DD-RSH-CAM run on YGaTe3 [Cmc2_1] finished: theoretical Eg = 1.33 eV
r²SCAN+D3(BJ)-ATM run on RbPtO6Br [P312], on the lattice of RbPtO6I finished: theoretical Eg = 1.39 eV
DD-r²SCANH run on NaLiAu2Pb2Te4 [P2] finished: theoretical Eg = 1.60 eV
r2SCAN run on In3GaP3As [R3m] finished: theoretical Eg = 0.49 eV
r²SCAN+SOC run on CrN [P-6m2], on the lattice of MoN finished: theoretical Eg = 0.00 eV
HSE06 run on Ag2AlAsS4 [P1], +2.4% biaxial strain in the (001) plane finished: theoretical Eg = 1.88 eV
HISS run on AgHg2GaSe2S2 [Cm], on the lattice of AgHg2InSe2S2 finished: theoretical Eg = 0.97 eV
HSE06 run on Cd3Hg3S2Se4 [P-3m1], on the lattice of Cd3Sn3S2Se4 finished: theoretical Eg = 0.00 eV
HISS run on Cs4AuCuAs2 [C2/m], -1.5% uniaxial strain along [100] finished: theoretical Eg = 1.72 eV
HISS run on hexagonal lanthanum oxide [P-3m1] finished: theoretical Eg = 5.94 eV; vs measured: band gap 5.4 eV (single crystal, optical absorption edge)
HSE06 run on Co3PdMn4 [Im-3m], on the lattice of Co3NiMn4 finished: theoretical Eg = 0.00 eV
LDA run on TaVSn [Imma] finished: theoretical Eg = 0.00 eV